Simulation summary

Cr3BO6 (space group Pnma) by HSE -> theoretical smallest direct band-gap energy E<sub>g</sub>,dir 4.26 eV
CaGa<sub>2</sub>P<sub>2</sub> (calcium gallium phosphide) (space group P6<sub>3</sub>/mmc) by HSE -> theoretical smallest direct band-gap energy E<sub>g</sub>,dir 1.54 eV, bandgap calculated with spin–orbit coupling (SOC) 0.81 eV
Cs<sub>2</sub>Mg<sub>3</sub>Te<sub>4</sub> (cesium magnesium telluride) (space group Ibam) by HSE -> theoretical smallest direct band-gap energy E<sub>g</sub>,dir 3.40 eV
ilmenite-type ZnSnO3 (space group R-3) by r2SCANh -> theoretical smallest direct band-gap energy E<sub>g</sub>,dir 3.28 eV, density 6.82 g/cm3, decomposition energy (negative if stable) 56 meV atom⁻¹ [experiment: optical gap 3.7 eV (at an unstated temperature, by optical absorption)]
Ca<sub>4</sub>ZrO<sub>6</sub> (calcium zirconium oxide) (space group R-3c) by HSE -> theoretical smallest direct band-gap energy E<sub>g</sub>,dir 5.19 eV
Se4 Sn1 Te1 Tl2 (space group I4/mcm) by HSE -> theoretical smallest direct band-gap energy E<sub>g</sub>,dir 0.69 eV, bandgap calculated with spin–orbit coupling (SOC) 0.62 eV
Ge1 Se2 (space group Fdd2) by HSE -> theoretical smallest direct band-gap energy E<sub>g</sub>,dir 2.59 eV [experiment: Ge1 Se2 (P21/c): band gap 2.5 eV (crystalline)]
Sr<sub>2</sub>V<sub>3</sub>O<sub>8</sub> (strontium vanadium oxide) (space group C2/m) by r2SCAN+U -> theoretical smallest direct band-gap energy E<sub>g</sub>,dir 1.27 eV
rock-salt GaN (space group Fm-3m) by HSE -> theoretical smallest direct band-gap energy E<sub>g</sub>,dir 4.22 eV, bandgap calculated with spin–orbit coupling (SOC) 1.94 eV, density 7.46 g/cm3, decomposition energy (negative if stable) 476 meV atom⁻¹ [experiment: GaN (P63mc): density 6.1 g/cm³ (298 K); GaN (hexagonal, P63mc): band gap 3.45 eV; GaN (wurtzite, P63mc): band gap 3.4 eV (at Γ)]
In2S5 (space group C2/c) by HSE06+D3 -> theoretical smallest direct band-gap energy E<sub>g</sub>,dir 2.00 eV, bandgap calculated with spin–orbit coupling (SOC) 2.00 eV, density 4.03 g/cm3, decomposition energy (negative if stable) 80 meV atom⁻¹
antifluorite Mg<sub>2</sub>Si by HSEsol -> theoretical smallest direct band-gap energy E<sub>g</sub>,dir 2.56 eV, density 2.03 g/cm3, decomposition energy (negative if stable) -58 meV atom⁻¹ [experiment: smallest direct gap 2.27 eV (antifluorite, E0 transition at k = 0, tentative assignment, electroreflectance), density 2 g/cm³ (293 K, approximate value)]
P2 Se6 Zr1 (space group R3) by HSE -> theoretical smallest direct band-gap energy E<sub>g</sub>,dir 2.31 eV